First-principles data

* WMoRu₆ (P6̄m2): SCAN density of states within about 0.2 eV of the Fermi energy 0.942 states/eV per atom
* dhcp Al: WC+SOC calculated band-gap energy 0.00 eV [measured: Al (Fm-3m): band gap = 0 eV (a metal, no gap)]
* Ba₃SrTa₂O₉ (P3̄m1), -3% equibiaxial strain in (0001): HSE06@PBE calculated smallest direct gap 5.226 eV
* CdAlGaS₄ (P2), ε_[100] = -1%, uniaxial: DFT-PBE E_strained − E_unstrained 0.336 meV atom⁻¹, axial stress under uniaxial loading (tensile positive) -0.382 GPa
* In₄Al₂AsSb₅ (P3m1): SevenNet-0 (machine-learned potential) (remark: without LO-TO splitting) maximum zone-center phonon frequency (no LO-TO splitting) 276 1/cm
* Ge₂BiSb₃Te₈ (Cm): PBE+rVV10L (remark: doubtful: the gap is so narrow that the bands may be crossed or inverted) calculated smallest direct gap 0.234 eV
* VFeC (P3m1), P = 8 GPa: DFT-PBE density of states within about 0.2 eV of the Fermi energy 0.982 states/eV per atom, average band velocity magnitude at E_F 2.306 10⁵ m/s, spin polarisation near the Fermi level 1.41 %, maximum site-projected spin moment 0.746 μB
* FeCo2Ni (P4/mmm), +2% uniaxial strain along [100]: DFT-PBE density of states within about 0.2 eV of the Fermi energy 0.927 states/eV per atom, spin polarisation near the Fermi level -48.73 %, maximum site-projected spin moment 2.521 μB
* CoSnS3 (R3c), spins ferromagnetic: rSCAN net magnetization 0.20 Bohr magnetons per atom
* Ta₂O₅ (Pbam), [100]–[010] shear strain: +1.2%: DFT-PBEsol calculated smallest direct gap 2.937 eV [measured: unstrained Ta2O5 (Amm2): band gap = 4.0 eV (powder, diffuse reflectance)]
* BaPbTi₂O₆ (Amm2), +0.75% equibiaxial strain in (001): DFT-PBE electron effective mass 0.87 mₑ
* V2O5 (Cm): DFT-r2SCAN D_calc 3.572 g cm⁻³, ⟨d_NN⟩ 1.729 angstrom, lattice parameter a 12.26 angstrom, length of lattice vector b 6.958 angstrom, lattice parameter c 6.572 angstrom, interaxial angle β in the conventional cell 115.2 degrees [measured: V2O5 (Pmmn): density = 3367 kg/m³ (298 K)]
* RbKBrI (P4/mmm), +1.2% equibiaxial strain in (001): DFT-r2SCAN calculated smallest direct gap 4.466 eV
* M'-YTaO₄ (P2/c): GLLB-SC directionally averaged hole effective mass (harmonic mean) 2.106 mₑ
* Ba₂PbSnO₆ (P4/mmm): DFT-PBE (remark: doubtful: it includes the strain energy of another functional's geometry) formation enthalpy -1.88 eV/atom
* AuBiAsCl (R3m): MACE-MPA-0 (machine-learned potential) (remark: doubtful: it relaxed to a cell whose proportions differ from the given one's by over 8%) softest optical mode frequency at q = 0 (negative if unstable) 54.12 1/cm
* CaGaSnH (P3m1): DFT-PBE (remark: without LO-TO splitting) maximum zone-center phonon frequency (no LO-TO splitting) 1229 1/cm
* LiNbP₃O₁₀H (C2), keeping the LiVP₃O₁₀H lattice: DFT-r2SCAN (remark: doubtful) density of states within about 0.4 eV of the Fermi energy 0.432 states/eV per atom
* BiSbS₃ (R3m): r2SCAN+D3(BJ) isotropic shear modulus μ (Hill approximation) 22.19 GPa, modulus of elasticity (Hill average) 55.35 GPa, c11 98.16 GPa, c12 29.93 GPa, c13 18.69 GPa
* Mo₃B (Cmcm): DFT-PBEsol (remark: doubtful: it includes the strain energy of another functional's geometry) formation enthalpy -0.20 eV/atom
* KLiSnN₂ (P4̄m2), (100) in-plane biaxial strain of +1%, no out-of-plane cell relaxation: DFT-PBEsol softest optical mode frequency at q = 0 (negative if unstable) 85.27 1/cm
* Hf3GeO8 (P-43m): DFT-PBEsol (remark: without LO-TO splitting) maximum zone-center phonon frequency (no LO-TO splitting) 734 1/cm
* Ti4C3Si (P63/mmc): PET-MAD-S 1.6 (machine-learned potential) softest optical mode frequency at q = 0 (negative if unstable) 74.85 1/cm
* Si₆Ge₅Sn (P3m1), ε_[0001] = +1%, uniaxial: DFT-PBEsol mean transverse normal strain -0.195 %